Calculated properties

Task: estimate the DFT (PBE) result for orthorhombic Te₂V₂O₉ [Fdd2] (+2% isotropic strain within the (001) plane).
Answer: total energy per atom referenced to zero strain 1.175 meV/atom and average in-plane stress (tensile positive) 0.900 GPa

Task: estimate the DFT-LDA result for cubic NiGe [Pm3̄m].
Answer: volume per atom 12.1 A^3/atom
Experiment gives NiGe (Pnma) a volume of 13.40 Å³/atom (diffraction).

Q: What does SevenNet-0 (machine-learned potential) give for monoclinic Be₃ZnO₃S [Pm]?
A: The formation energy per atom is -1.86 eV atom⁻¹.

Q: What does PET-MAD-S 1.6+D3(BJ) (machine-learned potential) give for orthorhombic LiCuZrS₃ [Cmcm] (+1.5% isotropic strain within the (001) plane)?
A: The total energy per atom referenced to zero strain is 3.341 meV/atom and the average in-plane stress (tensile positive) is 1.958 GPa.

Task: estimate the hybrid DFT (HSE06) result for trigonal InScAl₂N₄ [P3m1] (+1% isotropic strain within the (101̄0) plane).
Answer: theoretical VBM–CBM gap 2.56 eV

Q: What does DFT (PBE) give for cubic MoSe₃ [Pm3̄m]?
A: The total DOS at the Fermi energy is 0.850 states/eV per atom and the mean carrier speed at the Fermi energy is 5.429 10⁵ m/s.

Q: What does DFT (PBEsol) give for tetragonal InAlPSb [P4̄m2] (uniaxial [100] strain of -2%) (remark: without LO-TO splitting)?
A: The highest-frequency Γ mode without LO–TO splitting is 377 cm⁻¹.

Task: estimate the DFT (PBEsol) result for orthorhombic Zr₃HfO₈ [Pmm2] (remark: doubtful).
Answer: hole effective mass (harmonic mean over directions) 1.721 mₑ

Task: estimate the DFT-LDA result for TiAlC2 [P4/mmm].
Answer: volume per atom 9.6 A^3/atom

Q: What does DFT (PBEsol) give for Ba2RuTaO6 [Fm-3m]?
A: The average DOS within approximately ±0.2 eV of the Fermi level is 0.402 states/eV per atom, the spin polarization near the Fermi level is -61.57 % and the largest local magnetic moment (spin contribution) is 0.604 μB.

Q: What does DFT-LDA give for cubic EuB₆ [Pm3̄m] (remark: doubtful)?
A: The average DOS within approximately ±0.2 eV of the Fermi level is 0.129 states/eV per atom and the spin polarization near the Fermi level is 70.30 %.

Q: What does PET-OMat-S (machine-learned potential) give for SnGe [P63mc] (-0.8% uniaxial strain along [11-20]) (remark: without LO-TO splitting)?
A: The highest-frequency Γ mode without LO–TO splitting is 221 cm⁻¹.

Task: estimate the PET-MAD-S 1.6+D3(BJ) (machine-learned potential) result for InGaSe2 [R3m].
Answer: K0 31 GPa

Task: estimate the DFT (PBE) result for rhombohedral K₃Cu₃As₂ [R3̄m] (+3% isotropic strain within the (0001) plane).
Answer: average electron effective mass 0.46 mₑ

Task: estimate the DFT-LDA result for tetragonal ScVMnCo [P4mm] (remark: doubtful: it includes the strain energy of another functional's geometry).
Answer: formation energy per atom -0.20 eV atom⁻¹

Q: What does MACE-MPA-0 (machine-learned potential) give for trigonal Li₂FeP₂S₆ [P312] (+0.5% isotropic strain within the (0001) plane)?
A: The volume per atom is 19.3 A^3/atom.

Q: What does DFT (PBEsol) give for fluorite-type Al2Cu [Fm-3m] (started as Fm-3m)?
A: The theoretical VBM–CBM gap is 0.00 eV.
Experimentally, Al2Cu (Al2Cu type, I4/mcm) has a band gap of 0 eV (a metal, no gap).

Task: estimate the rSCAN result for rhombohedral HfZrO₄ [R3̄m].
Answer: volume per atom 10.8 A^3/atom

Q: What does DFT (r2SCAN) give for SrCaGaTaO6 [I-4] (+2.4% biaxial strain in the (001) plane)?
A: The volume per atom is 12.3 A^3/atom.

Task: estimate the PBE+D3(BJ) result for HfZrSnTe6 [P3m1].
Answer: mass density 7.201 g/cm^3, mean nearest-neighbor separation 2.903 Å, a 3.958 Å, cell length c 19.62 Å and Te-site bond length averaged over the 3 nearest neighbours 2.903 Å

Task: estimate the PET-OMat-S (machine-learned potential) result for trigonal HgMg₅Se₂Te₄ [P3m1].
Answer: Hill-averaged shear modulus GH 12.36 GPa, polycrystalline Young's modulus (Hill) 33.34 GPa, elastic stiffness coefficient c11 54.34 GPa, elastic stiffness coefficient c12 31.14 GPa, elastic stiffness coefficient c13 24.32 GPa and elastic stiffness coefficient c33 62.26 GPa

Task: estimate the DFT (PBEsol) result for orthorhombic YNbO₄ [Cmmm].
Answer: average electron effective mass 0.87 mₑ

Q: What does DFT (PBE) give for orthorhombic SrCo₂O₃ [Cmmm] (-1.6% isotropic strain within the (010) plane)?
A: The a is 3.773 Å, the unit cell dimension b is 11.53 Å, the cell length c is 3.625 Å, the mass density is 5.337 g/cm^3, the mean nearest-neighbor separation is 1.994 Å and the minimum distance from Co to its nearest neighbors is 1.860 Å.

Q: What does DFT (PBE) give for hexagonal Hf₉Cr₄Co [P6₃/mmc]?
A: The largest local magnetic moment (spin contribution) is 0.120 μB.